Calculated properties

* MgFe2O4 [Imma, No. 74]: HSEsol bulk modulus K 196 GPa; vs experimental value: MgFe2O4 (spinel, Fd-3m): bulk modulus = 170.5 GPa (300 K, powder XRD equation of state)
* LiN3 [C2/m, No. 12]: r²SCAN bulk modulus K 38 GPa; vs experimental value: bulk modulus = 19.1 GPa (equation of state)
* Si2ON2 [Cmc21, No. 36]: r2SCANh bulk modulus K 140 GPa
* NaCl-type CsF: BLYP bulk modulus K 19 GPa; vs experimental value: bulk modulus = 23.5 GPa (rock-salt)
* B1 KBr: PET-OMAD, Reuss's bound at 300 K, on a structure that the potential relaxed and DFT didn't bulk modulus K 12 GPa; vs experimental value: bulk modulus = 15.4 GPa (298 K, compressibility)
* orthorhombic GdAlO3: PBEsol, Reuss's bound at 300 K, on the crystal relaxed again in that bulk modulus K 188 GPa; vs experimental value: bulk modulus = 203 GPa (perovskite, adiabatic aggregate value)
* hcp Zn [P63/mmc, No. 194]: r2SCAN+D3 bulk modulus K 90 GPa; vs experimental value: bulk modulus = 59.8 GPa (hcp)
* zinc-blende AlAs [F-43m]: r²SCAN bulk modulus K 76 GPa; vs experimental value: bulk modulus = 77 GPa (zincblende)
* BaV2O6·H2O [P212121, No. 19]: BLYP, Reuss's bound, as under hydrostatic pressure (remark: it relaxed far from the starting structure) bulk modulus K 14 GPa
* NaLiHSiB3O8 [P21/c]: revPBE bulk modulus K 47 GPa
* gray antimony (Sb): r2SCAN+D3 bulk modulus K 40 GPa; vs experimental value: bulk modulus = 39.7 GPa (298 K, high-pressure X-ray diffraction)
* CsCl-type CsBr: HSEsol bulk modulus K 16 GPa; vs experimental value: bulk modulus = 15.9 GPa (single crystal, 293 K, from single-crystal elastic constants)
* corundum-type Ti2O3: r2SCAN+D3 bulk modulus K 237 GPa; vs experimental value: bulk modulus = 206.44 GPa (α-Al2O3 type, 296 K, isothermal, Hill average of single-crystal constants, ultrasonic pulse)
* brucite Mg(OH)2 [P-3m1, No. 164]: r2SCAN0 bulk modulus K 55 GPa; vs experimental value: bulk modulus = 46 GPa (Brillouin scattering)
* CaO: HSEsol bulk modulus K 123 GPa; vs experimental value: bulk modulus = 112.5 GPa (rock salt, single crystal, 298 K, adiabatic, ultrasonic pulse)
* orthorhombic perovskite LaGaO3: BLYP bulk modulus K 140 GPa; vs experimental value: bulk modulus = 172 GPa (isothermal equation of state from diffraction to 2.2 GPa)
* catangasite (Ca3Ga3TaSi2O14): revPBE+D3 bulk modulus K 103 GPa
* HfGeO4 [I41/a]: revPBE+D3 bulk modulus K 216 GPa; vs experimental value: bulk modulus = 242 GPa
* cubic TlMnCl3: vdW-DF2 bulk modulus K 34 GPa
* Li2B4O7 [I41cd]: B3LYP, Reuss's bound, as under hydrostatic pressure bulk modulus K 40 GPa
* goslarite (ZnSO4·7H2O): optB86b-vdW bulk modulus K 29 GPa
* α-As2Te3 [C2/m, No. 12]: r2SCAN+D4 bulk modulus K 24 GPa; vs experimental value: bulk modulus = 24 GPa (powder, high-pressure X-ray diffraction)
* CeVO4 [I41/amd]: r2SCAN+D3, Reuss's bound, as under hydrostatic pressure bulk modulus K 108 GPa; vs experimental value: bulk modulus = 112 GPa (powder, high-pressure XRD)
* dolomite CaMg(CO3)2: MS2, Reuss's bound, as under hydrostatic pressure bulk modulus K 92 GPa; vs experimental value: bulk modulus = 94 GPa (dolomite)
* pyrochlore Yb2Ti2O7: HSEsol bulk modulus K 222 GPa; vs experimental value: bulk modulus = 219 GPa (high-pressure X-ray diffraction)
* D03 Fe3Si: revPBE+D3 bulk modulus K 225 GPa
* beta-GaS [P63/mmc]: vdW-DF3-opt2, Reuss's bound, as under hydrostatic pressure bulk modulus K 30 GPa; vs experimental value: bulk modulus = 37 GPa
* Ru: LDA bulk modulus K 369 GPa; vs experimental value: bulk modulus = 320 GPa
* CuSe3Br [Pmna, No. 53]: PBE bulk modulus K 17 GPa
* body-centered cubic Ta: MS2 bulk modulus K 209 GPa; vs experimental value: bulk modulus = 194 GPa (bcc, ultrasonic measurement)
* hexagonal close-packed Re: HSE06+D3 bulk modulus K 432 GPa; vs experimental value: bulk modulus = 372 GPa (hcp, earlier compression experiment)
* wurtzite CuH: r2SCAN0 bulk modulus K 108 GPa; vs experimental value: bulk modulus = 72 GPa (wurtzite, powder, equation of state from earlier experiment)